First-principles data

Compound	Space group	System	measured	Theory	Remark	Result
MgHF	I4_1md	-	-	PBEsol	-	volume 10.6 Å³/atom
InBPSb	Pmmm	-	-	PET-OMAD-S (machine-learned potential)	-	formation energy 0.89 eV/atom
In3Ga2Sb5	C2	-	-	SevenNet-l3i5 (machine-learned potential)	-	formation energy -0.13 eV/atom
Ta3Ir3Cu4	P3m1	-	-	r2SCAN	-	formation energy 0.15 eV/atom
Pd2AuSn	P4/mmm	-	-	HSE06	doubtful: it relaxed to a cell whose proportions differ from the given one's by over 8%	formation energy -0.49 eV/atom
CoIrSb2O8	P-1	+0.75% isotropic strain within the (010) plane	-	r2SCAN	-	density of states within about 0.4 eV of the Fermi level 0.445 states/eV per atom; energy relative to the unstrained cell 0.560 meV/atom; mean in-plane stress, positive in tension 1.259 GPa
PdSe2 (palladium diselenide)	C2/c	-	PdSe2 (Pbca): volume 21.20 Å³/atom (diffraction)	HSE06+D3(BJ)	-	volume 19.6 Å³/atom
CSi4	Imm2	+3% isotropic strain within the (001) plane	-	PET-MAD-S 1.6 (machine-learned potential)	-	energy relative to the unstrained cell 16.94 meV/atom; mean in-plane stress, positive in tension 5.662 GPa
Co2PdSi2	P4/mbm	-	-	MACE-MPA-0 (machine-learned potential)	-	volume 11.7 Å³/atom
ScTi3Bi2P2	P-6m2	P3m1 ordering, 28% unlike pairs	-	rMS-RPBEl	doubtful: it includes the strain energy of another functional's geometry	energy relative to the P3m1 order with 24% unlike pairs -0.164 meV/atom
Mg6GeO8	Fm-3m	-	-	HSE06	-	calculated band gap 6.24 eV
S	Cmcm	-	S (Fddd): refractive index 2.038 (native sulphur)	rev-vdW-DF2	-	onset of strong absorption (10 per μm) 1.438 eV; reflectance at 589 nm 40.81 %; refractive index at 589 nm 3.932; extinction coefficient at 589 nm 1.500; refractive index at 193 nm 1.871; extinction coefficient at 193 nm 0.488